Computed values

Q: What does PBE+D3(BJ) give for zinc orthotellurate (No. 146)?
A: The calculated band-gap energy is 1.11 eV.

Experiment gives unstrained NiSi (Pnma) a band gap of 0 eV (a metal, no gap).
Task: estimate the PBE result for B20 nickel monosilicide (No. 198) (+2% (001) biaxial strain, out-of-plane dimension fixed).
Answer: calculated band-gap energy 0.00 eV

Experimentally, unstrained ScNbO4 (monoclinic wolframite-type, P2/c) has a band gap of 4.8 eV (powder, UV-vis diffuse reflectance).
Q: What does mBJ give for ScNbO4 (P-4m2) (on the lattice of YNbO4)?
A: The calculated band-gap energy is 2.72 eV.

Q: What does GLLB-SC give for YGaAl2N4 (No. 156) (uniaxial strain ε = -1% along [0001])?
A: The calculated band-gap energy is 3.66 eV.

Q: What does LDA give for CuHg3 (No. 139)?
A: The calculated band-gap energy is 0.00 eV.

Q: What does LDA give for W3MoO12 (No. 99) (pressure: 12 GPa)?
A: The calculated band-gap energy is 0.21 eV.

Task: estimate the PBEsol result for HfZr2Cr (No. 47).
Answer: calculated band-gap energy 0.00 eV

Q: What does PBEsol give for Ta3NbO10 (No. 6) (uniaxial strain ε = +0.5% along [010])?
A: The calculated band-gap energy is 1.48 eV.

When unstrained TiZrO4 (alloy, Pbcn) is measured, the band gap is 3.65 eV (diffuse reflectance at room temperature).
Task: estimate the HSE06 result for TiZrO4 (No. 65) (using the TiGeO4 cell parameters).
Answer: calculated band-gap energy 3.98 eV

As measured, Mg0.25Zn0.75O (alloy, wurtzite, P63mc) has a band gap of 3.8 eV (film, 300 K, optical absorption).
Task: estimate the HSE06@PBE result for MgZn3O4 (No. 156) (+2% (0001) biaxial strain, out-of-plane dimension fixed).
Answer: calculated band-gap energy 2.90 eV

Measurements on CaTiO3 (orthorhombic perovskite, Pnma) find a band gap of 3.46 eV.
Q: What does HSE06 give for CaTiO3 (P4mm)?
A: The calculated band-gap energy is 3.87 eV.

Q: What does r²SCAN give for GeSiO4 (No. 20)?
A: The calculated band-gap energy is 5.04 eV.

Task: estimate the GW (G0W0 from LDA) result for BaAlSiH (No. 156) (-2.4% (0001) biaxial strain, out-of-plane dimension fixed) (remark: doubtful: the step to a band edge, which was taken from another method's bands, may not hold here).
Answer: calculated band-gap energy 1.12 eV

Task: estimate the HSE06@PBE result for Ga4SeS3 (No. 156) ((0001) plane strained biaxially by -0.8%).
Answer: calculated band-gap energy 2.18 eV

In the lab, unstrained Cs2PtCl6 (Fm-3m) shows an optical gap of 2.16 eV (powder).
Q: What does PBE give for cesium hexachloroplatinate (No. 225) (uniaxial strain ε = +0.75% along [001])?
A: The calculated band-gap energy is 2.01 eV.

As measured, unstrained PtSi (B31, Pnma) has a band gap of 0 eV (a metal, no gap).
Task: estimate the PBEsol result for orthorhombic platinum silicide (ε = +2% along [100], all other strain components zero).
Answer: calculated band-gap energy 0.00 eV